DFT results

Crystal	Symmetry	Case	Method	Remark	Atomic volume [Å³ per atom]	measured
orthorhombic WHf2Si6	C222, No. 21	-	AM05	-	14.7	-
hexagonal BiCa	P63/mmc, No. 194	ε_biax = +1.6% in the (0001) plane	PET-OMat-S (machine-learned potential)	-	36.7	-
InAl3Sb2P2	P3m1	-	PET-MAD-S 1.6 (machine-learned potential)	-	26.2	-
monoclinic Sc3YO8	Cm, No. 8	ε_biax = +0.8% in the (010) plane	SevenNet-l3i5 (machine-learned potential)	-	11.6	-
ZrAuGa	P63/mmc	-	DFT-r2SCAN	-	18.2	-
Pb3SnSeTe3	P4/mmm	-	GAM	-	36.6	-
YBS3	C2/m	+0.75% biaxial strain in the (001) plane	vdW-DF2	-	19.9	-
HgCd2SSe2	P3m1	-	DFT-HSE06	-	28.0	-
wurtzite GaAs	P63mc, No. 186	-	rMS-RPBEl	-	23.4	GaAs (F-43m): volume = 22.59 Å³/atom (diffraction)
cubic RuSr2BO6	Fm-3m, No. 225	-	SevenNet-0 (machine-learned potential)	not the ground state	10.8	-
orthorhombic Mg2Cd2STe2Se	Amm2, No. 38	-	DFT-PBEsol	-	29.3	-
Hf2InGa	P4/mmm	-	WC	-	19.4	-